Simulation summary

SCAN gives cubic Lu₃GaN in Pm-3m, no. 221 a V/N of 19 Å3/atom.
DFT-r2SCAN predicts that tetragonal SbAlPAs in P-4m2, no. 115 has a V/N of 26 Å3/atom.
vdW-DF3-opt1 predicts that rutile germanium(IV) oxide in P4₂/mnm, no. 136 has a V/N of 10 Å3/atom. Experiment gives it a volume of 9.26 Å³/atom (diffraction).
DFT-PBEsol predicts that Ba3Sb2O8 in R-3m has a V/N of 17 Å3/atom.
DFT (LDA) predicts that rhombohedral KSnSb in R3m, no. 160 has a V/N of 34 Å3/atom. Measurements on KSnSb (P63mc) find a volume of 35.89 Å³/atom (diffraction).
AM05 predicts that rhombohedral SrCaPt₃Zn in R3m, no. 160 (at 10 GPa) has a V/N of 17 Å3/atom.
PET-MAD-S 1.6 (machine-learned potential) predicts that orthorhombic Sn₃Ge₂Si in Imm2, no. 44 has a V/N of 28 Å3/atom.
DFT-r2SCAN predicts that tetragonal ZnInGa in P4/nmm, no. 129 has a V/N of 20 Å3/atom.
DFT-r2SCAN predicts that rhombohedral BaIrNiZn in R3m, no. 160 has a V/N of 22 Å3/atom.
DFT-HSE06 gives tetragonal NbAu₂Ag in P4/mmm, no. 123 a V/N of 17 Å3/atom.
DFT-r2SCAN gives Mn2Cd2SSe3 in R3m (remark: not the ground state) a V/N of 21 Å3/atom.
PET-OMAD-S (machine-learned potential) predicts that cubic MgGa₂ in Fd-3m, no. 227 has a V/N of 19 Å3/atom. Experimentally, MgGa2 (P63/mmc) has a volume of 19.01 Å³/atom (diffraction).